Tb₃Ir₂Ge₃ (space group Cmcm) | r2SCAN meta-GGA | formation energy: -1.03 eV/atom
Ti₃SnN (space group Pm3̄m) | r2SCAN meta-GGA | formation energy: -0.98 eV/atom
CaBeAs2 (space group Fmm2) | r2SCAN meta-GGA | formation energy: -0.79 eV/atom
SrWN₃ (space group C2/m) | r2SCAN meta-GGA | formation energy: -0.66 eV/atom
NiV₂S₄ (space group C2/m) | r2SCAN meta-GGA | formation energy: -1.02 eV/atom
SrSi₆N₈ (space group Imm2) | r2SCAN meta-GGA | formation energy: -1.30 eV/atom
Li2CaO2 (space group P-3m1) | r2SCAN+rVV10 | formation energy: -2.49 eV/atom
YGa₂ (space group P6/mmm) | r2SCAN meta-GGA | formation energy: -0.77 eV/atom; vs measured: formation enthalpy -204 kJ/mol, or -0.706 eV per atom (give or take 0.024, by direct synthesis calorimetry)
Co₂AlGe (space group Fm3̄m) | r2SCAN meta-GGA | formation energy: -0.27 eV/atom
Ba₂ZnAs₂ (space group Ibam) | r2SCAN meta-GGA | formation energy: -1.17 eV/atom
RbNbO3 (space group R3m), no spin | r2SCAN meta-GGA | formation energy: -2.71 eV/atom
Er₅Ge₃N (space group P6₃/mcm) | r2SCAN+rVV10 | formation energy: -1.26 eV/atom
Tb₃Rh₂Cd₃ (space group P6̄2m) | r2SCAN meta-GGA | formation energy: -0.63 eV/atom
ruthenarsenite (ruthenium monoarsenide) | r2SCAN meta-GGA | formation energy: -0.31 eV/atom
Cu₂NiTeO₆ (space group Ibca) | r2SCAN+U | formation energy: -1.06 eV/atom
LiBaSb (space group P6₃/mmc) | r2SCAN meta-GGA | formation energy: -1.15 eV/atom
half-Heusler lithium zinc phosphide | LAK | formation energy: -0.67 eV/atom
MnGa₂ (space group P4/mmm) | r2SCAN meta-GGA | formation energy: -0.16 eV/atom
hafnium zirconate (space group P1̄) | r2SCAN+rVV10 | formation energy: -3.83 eV/atom
CaCu₃Sn₄O₁₂ (space group Im3̄) | r2SCAN+U | formation energy: -1.76 eV/atom
SnSb₂Te₃ (space group P3̄m1) | vdW-DF-cx | formation energy: -0.13 eV/atom
ZnSiAsP (space group I212121) | r2SCAN+rVV10 | formation energy: -0.32 eV/atom
LiScSe₂ (space group Fd3̄m) | r2SCAN+rVV10 | formation energy: -1.84 eV/atom
TeBr (space group C2/m) | r2SCAN+rVV10 | formation energy: -0.25 eV/atom